First-principles data

rhombohedral CrSiS3 (R-3, no. 148) was studied in rev-vdW-DF2 (remark: not the ground state), where its calculated energy band gap equals 0.57 eV.
As measured, unstrained Lu2Si2O7 (C2/m) has an optical gap of 7.15 eV (10 K, exciton peak in synchrotron VUV luminescence excitation). β-lutetium pyrosilicate (+1.12% shear strain between [001] and [010]) was studied in DD-RSH-CAM+SOC, where its calculated energy band gap equals 8.67 eV.
Within r2SCAN, orthorhombic Hf2IrPdSi2 (Pmc2_1, no. 26) is found to have a calculated energy band gap of 0.00 eV.
Within HSE06, Rb2AgCrI6 (P-3m1) (spins alternating (10-11) planes) is found to have a calculated energy band gap of 1.72 eV.
monoclinic C24H28N2O4 (C2/c, no. 15) (at 1 GPa) was studied in HSE06+D3(BJ), where its calculated energy band gap equals 2.28 eV.
Within rSCAN, cubic NiAlSn (F-43m, no. 216) is found to have a calculated energy band gap of 0.00 eV.
InCuTiCl6 (P312) (-0.75% biaxial strain in the (0001) plane) was studied in LDA, where its calculated energy band gap equals 0.43 eV.
Within HSE06+D3(BJ), hexagonal OsO2F4 (P6_1, no. 169) (+1.5% biaxial strain in the (0001) plane) is found to have a calculated energy band gap of 3.87 eV.
hexagonal carbon disulfide (CS2) (P6_3/mmc, no. 194) was studied in r2SCAN+D3(BJ), where its calculated energy band gap equals 0.00 eV.
rhombohedral Zr3Si4C7 (R3m, no. 160) was studied in PBEsol, where its calculated energy band gap equals 0.70 eV.
orthorhombic Au3PO6 (Cmmm, no. 65) was studied in HSE06, where its calculated energy band gap equals 0.00 eV.
Within optB88-vdW, tetragonal NbW5Mo2 (I4/mmm, no. 139) is found to have a calculated energy band gap of 0.00 eV.
orthorhombic MgHg4S2Se3 (Imm2, no. 44) was studied in r2SCAN (remark: doubtful: the gap is so narrow that the bands may be crossed or inverted), where its calculated energy band gap equals 0.13 eV.
Within GW (G0W0 from r2SCAN), trigonal Ga8TeSe4S3 (P3m1, no. 156) (-2.4% biaxial strain in the (0001) plane) is found to have a calculated energy band gap of 1.06 eV.
Within PBEsol, tetragonal Ca2Rh (I4/mmm, no. 139) is found to have a calculated energy band gap of 0.00 eV.
Experiment gives unstrained PbSe0.5Te0.5 (alloy, Fm-3m) a band gap of 0.3 eV (300 K, optical gap). Within PBEsol, tetragonal Pb2TeSe (P4/mmm, no. 123) (on the lattice of Ba2TeSe) is found to have a calculated energy band gap of 0.00 eV.